Within r²SCAN, the (110) AgPd2Hf surface (P4/mmm, tetragonal) (film 9.6 angstroms in thickness) is found to have an electron work function of 4.39 eV.
Within HSE, the (001) surface of HfTi4N4 (I4/m) (8.4 Å film) is found to have an electron work function of 2.64 eV.
Within r²SCAN, the (010) Ag2SbF8 surface (C2/m, monoclinic) (film 7.7 angstroms in thickness) is found to have an electron work function of 7.43 eV.
Within HSE, the (110) CuFe2Hf3 surface (P4/mmm, tetragonal) (film 10.9 angstroms in thickness) is found to have an electron work function of 4.22 eV.
Within DFT-LDA, the (100) Ti2Se surface (C2/m, monoclinic) (film 13.7 angstroms in thickness) is found to have an electron work function of 4.30 eV.
A 2D sheet of VTaSnS6 (Cm, monoclinic) (N = 2 layers) was studied in r2SCAN+D3(BJ) (remark: doubtful), where its electron work function equals 6.04 eV.
A 2D sheet of vanadium ditelluride (VTe2) (R3m, rhombohedral) (N = 2 layers) was studied in rev-vdW-DF2, where its electron work function equals 5.18 eV. In the lab, VTe2 (P-3m1) shows a work function of 4.7 eV (film, 1 layer, (001) face, 300 K, synchrotron photoemission).
the (100) MnNb8 surface (I4/mmm, tetragonal) (film 14.5 angstroms in thickness) was studied in r²SCAN, where its electron work function equals 3.73 eV.